First-principles data

When rhombohedral ordered KCl0.5Br0.5 (R-3m) (+3% uniaxial strain along [11-20], other dimensions held) is calculated with PBEsol+D3(BJ), the theoretical minimum direct energy gap is 4.273 eV.

When hexagonal boron nitride (+2% uniaxial strain along [1-100]) is calculated with HSE06@PBE, the theoretical minimum direct energy gap is 4.760 eV. When BN (hexagonal (h-BN), P63/mmc) is measured, the smallest direct gap is 6.4 eV (film, 300 K, photocurrent spectroscopy).

We ran PBE0@PBE on tetragonal HgKRbO2 (I4mm) (-1.2% uniaxial strain along [001]) and found that its theoretical minimum direct energy gap is 4.334 eV.

When cubic boron arsenide (+3.38% shear strain between [001] and [110]) is calculated with GW (G0W0 from PBE), the theoretical minimum direct energy gap is 3.648 eV. As measured, unstrained BAs (F-43m) has a smallest direct gap of 4.12 eV (298 K, ellipsometry).